CoPt in Pm-3m by PW91 -> density of states within about 0.2 eV of the Fermi level 1.670 states/eV per atom, mean Fermi velocity 2.454 10⁵ m/s, spin polarisation near the Fermi level -87.53 %, largest spin moment on one atom 1.983 μB; vs experiment: CoPt (P4/mmm): ordered moment = 1.7 μB (powder, for Co, neutron diffraction)
CdPd in P6̄m2, hexagonal by PBEsol+SOC -> density of states within about 0.2 eV of the Fermi level 0.420 states/eV per atom, mean Fermi velocity 7.679 10⁵ m/s
W2NbCN2 in Pm by r2SCAN meta-GGA -> volume 11.2 Å³/atom
GeSi₅ in C2/m, monoclinic by DFT-LDA -> volume 20.1 Å³/atom
BiLiO₃ in R3̄, rhombohedral by PBE0@PBE -> calculated band gap 3.31 eV; vs experiment: BiLiO3 (Pccn): band gap = 1.63 eV
BaO₆SrTi₂ in Cm, monoclinic by HSE06 hybrid DFT -> calculated band gap 3.51 eV; vs experiment: Ba0.5Sr0.5TiO3 (alloy, Pm-3m): optical gap = 3.05 eV (film, spin-coated at 5500 rpm on Si(100), annealed 850 C, reflectance Tauc plot)
F₄K₂Pt in I4/mmm, tetragonal by WC (remark: doubtful: it includes the strain energy of another functional's geometry) -> formation energy -1.89 eV/atom
ScInAl2N4 in P3m1, -3% biaxial strain in the (10-10) plane, other dimensions held by HSE06 hybrid DFT -> calculated band gap 2.87 eV